{"formula": "Au", "sg": "Fm-3m", "xc": "WC", "mean atomic volume [Å³ per atom]": 17.1, "experimental value": "volume 16.96 Å³/atom (diffraction)"}
{"formula": "titania-II", "sg": "Pbcn", "case": "-1.5% (001) biaxial strain", "xc": "Buckingham (force field)", "mean atomic volume [Å³ per atom]": 9.8, "experimental value": "unstrained TiO2 (P42/mnm): volume 10.40 Å³/atom (diffraction)"}
{"formula": "cubic W4GeC3", "sg": "P-43m", "xc": "DFT (PBEsol)", "mean atomic volume [Å³ per atom]": 15.0}
{"formula": "cubic germanium monotelluride (GeTe)", "sg": "F-43m", "xc": "r2SCAN meta-GGA", "mean atomic volume [Å³ per atom]": 37.7, "experimental value": "GeTe (Fm-3m): volume 27.27 Å³/atom (diffraction)"}
{"formula": "orthorhombic ordered MnSe0.5Te0.5", "sg": "C222", "case": "uniaxial strain ε = +2% along [001]", "xc": "MACE-MPA-0+D3(BJ) (machine-learned potential)", "remark": "doubtful", "mean atomic volume [Å³ per atom]": 28.2}
{"formula": "hexagonal beryllium (Be)", "sg": "P6_3/mmc", "xc": "r2SCAN meta-GGA", "mean atomic volume [Å³ per atom]": 7.9, "experimental value": "volume 8.11 Å³/atom (diffraction)"}
{"formula": "orthorhombic GeSb2SeTe3", "sg": "Imm2", "case": "under an applied pressure of 2 GPa", "xc": "DFT (PBE)", "mean atomic volume [Å³ per atom]": 30.4}
{"formula": "tetragonal MgCd2Mn3Te6", "sg": "P4/mmm", "case": "under an applied pressure of 3 GPa", "xc": "MACE-MPA-0 (machine-learned potential)", "mean atomic volume [Å³ per atom]": 25.0}